Au3NbTe4 (P-43m) by PBEsol's bands and phonons, by Fröhlich's formula => Fröhlich coupling constant α of the more strongly coupled carrier 0.3
monoclinic Zr₄Se₉S₃ (Pm) by r²SCAN+rVV10 => density 5.27 g/cm^3, decomposition energy ΔE_d (compound minus competing phases) 5 meV per atom, cohesive energy E_c 4.90 eV atom⁻¹
triclinic Si₂IBr₄ (P1̄) by HSE06 => computed smallest direct gap 3.47 eV
MgH2F4 (P21/c) by r²SCAN+rVV10 => density 2.65 g/cm^3, decomposition energy ΔE_d (compound minus competing phases) 23 meV per atom, cohesive energy E_c 4.03 eV atom⁻¹
hexagonal vanadium chromium aluminum carbide V₂Cr₂AlC₃ (P6₃/mmc) by r2SCAN => formation energy -0.37 eV atom⁻¹
monoclinic rubidium indium selenide RbInSe₂ (C2/c) by r²SCANh => average volume per atom 35.5 A^3/atom
tetragonal potassium palladium fluoride KPdF₃ (I4/mcm) by r2SCAN => largest local moment 1.24 Bohr magnetons, saturation magnetic polarisation J_s 0.00 T, energy by which FM order is favored over the best competing order -316 meV per magnetic atom
beta-Li₅AlO₄ by PBEsol => average volume per atom 9.2 A^3/atom; vs experiment: volume 9.35 Å³/atom (diffraction)
monoclinic Li₅SbS₄ (P2₁/m) by r2SCAN => formation energy -1.20 eV atom⁻¹
trigonal lithium nickel aluminum oxide LiNiAlO₃ (P3₁12) by r²SCAN+U => average volume per atom 8.3 A^3/atom
NaRhTe2 (R-3m) by r2SCAN => average volume per atom 25.4 A^3/atom
orthorhombic silver fluoride AgF₃ (C222₁), spin-restricted by r2SCAN => formation energy -1.14 eV atom⁻¹
orthorhombic europium selenide EuSe₂ (Fddd) by PBEsol => non-f band gap (PBEsol, valence from the Hubbard-I limit) 0.0 eV
monoclinic MgPtAu₄ intermetallic (Cm) by r2SCAN => density 16.53 g/cm^3, cohesive energy E_c 3.83 eV atom⁻¹, N(E_F) 0.23 per eV per atom
orthorhombic magnesium vanadium oxide MgV₂O₅ (Cmcm) by PBEsol => bandwidth of the frontier d states 1.06 eV, t_max (frontier d bands) 0.100 eV, dimensionality of the strong-hopping network 2, frontier d-level spread 0.00 eV
rhombohedral potassium sodium oxide K₃NaO₂ (R3̄m) by HSE06 => net spin moment 0.00 Bohr magnetons per atom
KSmS2 (R-3m) by HSE06 (remark: 4f levels left out) => computed smallest direct gap 3.67 eV
CaW2O7 (Cmc21) by r2SCAN => formation energy -2.58 eV atom⁻¹
ThTeI2 (C2/m) by r²SCAN+D4 => formation energy -1.42 eV atom⁻¹
AuCrSe2 (R3m) by r²SCAN+rVV10 => formation energy -0.42 eV atom⁻¹
Bi2CuO4 (Pnnm) by r2SCAN => density 8.58 g/cm^3, decomposition energy ΔE_d (compound minus competing phases) 62 meV per atom, cohesive energy E_c 3.93 eV atom⁻¹; vs experiment: Bi2CuO4 (kusachiite, P4/ncc): density 8.64 g/cm³ (X-ray density)
tetragonal LiCu₂AsSe₄ (I4̄) by HSE06 => computed smallest direct gap 0.78 eV
rhombohedral barium osmium oxide Ba₃Os₂O₉ (R3m) by PBE => largest local moment 0.41 Bohr magnetons, saturation magnetic polarisation J_s 0.00 T, modulus of the electron spin polarization P(E_F) 0.0 %, energy by which FM order is favored over the best competing order -2.6 meV per magnetic atom
marcasite-type MnSb2 (Pnnm) by r²SCAN+rVV10 => density 6.93 g/cm^3, decomposition energy ΔE_d (compound minus competing phases) 44 meV per atom, cohesive energy E_c 3.13 eV atom⁻¹, N(E_F) 0.36 per eV per atom
tetragonal manganese vanadium oxide MnV₂O₆ (P4₂/mnm) by r2SCAN => largest local moment 2.72 Bohr magnetons, saturation magnetic polarisation J_s 0.67 T, modulus of the electron spin polarization P(E_F) 100 %, energy by which FM order is favored over the best competing order 7 meV per magnetic atom
BiAsO4 (I41/amd) by r2SCAN => formation energy -1.41 eV atom⁻¹; vs experiment: BiAsO4 (phase not stated): formation enthalpy -1.3736 eV/atom (298.15 K)
Cs2FeGeSe4 (C2) by r2SCAN => formation energy -0.90 eV atom⁻¹
tetragonal cesium aluminum sulfide CsAlS₂ (I4̄2d) by PBE => density 3.19 g/cm^3, decomposition energy ΔE_d (compound minus competing phases) 100 meV per atom, cohesive energy E_c 3.82 eV atom⁻¹
orthorhombic MnTiO₂F₂ (Pmmm) by r²SCAN+U => density 4.09 g/cm^3, decomposition energy ΔE_d (compound minus competing phases) 101 meV per atom
rhombohedral barium lanthanum thorium oxide BaLa₂Th₂O₈ (R3̄m) by HSE06 => computed band gap E_g 4.57 eV
rhombohedral V₂CoBe₃ intermetallic (R3̄m) by r2SCAN => largest local moment 1.22 Bohr magnetons, saturation magnetic polarisation J_s 0.51 T, modulus of the electron spin polarization P(E_F) 33 %, energy by which FM order is favored over the best competing order 34 meV per magnetic atom
Ba2YInSe5 (Cmc21) by r²SCAN+rVV10 => modulus of rigidity (G) 23 GPa, E-modulus 58 GPa